Calculated properties

LDA predicts that neutral V_Al in Ti4AlGeC2 [No. 187] (-1.2% biaxial strain in the (0001) plane of the ordered structure, 32-atom supercell) has a density of states N(E) averaged over approximately E_F ± 0.4 eV of 0.530 states/eV per atom.
GGA-PBEsol predicts that Al3PSbAs [No. 8] has a theoretical E_gap of 0.7 eV.
MACE-MPA-0 (machine-learned potential) predicts that Pt2CoNi5 [Immm] has an E_form of 0.0 eV atom⁻¹.
GGA-PBEsol predicts that MgAgN [No. 62] has an E_form of 0.0 eV atom⁻¹.
WC gives the (001) rock-salt strontium telluride surface [No. 225] (13.4 Å slab) a theoretical E_gap of 1.8 eV. As measured, bulk SrTe (Fm-3m) has a smallest direct gap of 3.6 eV (optical spectroscopy).
SevenNet-0 (machine-learned potential) predicts that a neutral Te vacancy in NbWSe3Te [P3m1] (24-atom cell, from the pure elements) (remark: doubtful: it includes the strain energy of another functional's geometry) has an E_f of 2.0 eV.
EAM (force field) gives Ti4AgCu [No. 123] an average volume per atom of 17 A^3/atom.
PBEsol0 predicts that Pb2HfZrO6 [No. 99] (remark: doubtful: it includes the strain energy of another functional's geometry) has an energy relative to the composition-weighted average of PbHfO3 and PbZrO3 in their P4mm forms of 0.744 meV atom⁻¹.
revPBE gives Ca2PdCd [No. 38] (remark: doubtful: it includes the strain energy of another functional's geometry) an E_form of -0.5 eV atom⁻¹.
GGA-PBE gives the (010) facet of tantalum(V) oxide (Ta2O5) [No. 65] (19.7 Å slab) a specific surface energy of 0.6 J/m^2.
LDA gives Na2Se2S [No. 36] an average volume per atom of 22 A^3/atom.
HSE06@PBE predicts that the (001) facet of periclase (magnesia) (17.0 Å slab) has an ionization potential of 6.5 eV. When MgO (Fm-3m) is measured, the ionisation energy is 9.1 eV (UPS).
HSE06@PBE gives a two-dimensional structure of W2S3Se [No. 6] (1-layer) (remark: doubtful) an ionization potential of 5.9 eV.
GGA-PBEsol gives the (11-20) surface of ferroelectric LiNbO3 [R3c] (10.3 Å film) an average nearest-neighbor distance of 1.877 Å, a slab thickness between the outermost nuclei of 9.617 Å and a minimum distance between any two atoms of 1.767 Å.
SevenNet-0+D3(BJ) (machine-learned potential) predicts that a neutral In-on-Ga antisite (6-fold site) in InGa2AlO6 [Cm] (30-atom cell, from the pure elements) has an E_f of 0.6 eV.
GGA-PBEsol predicts that Sc_Ti (11-fold site) in titanium (Ti) [No. 191] (with 11.1% scandium) has a density of states N(E) averaged over approximately E_F ± 0.4 eV of 1.165 states/eV per atom.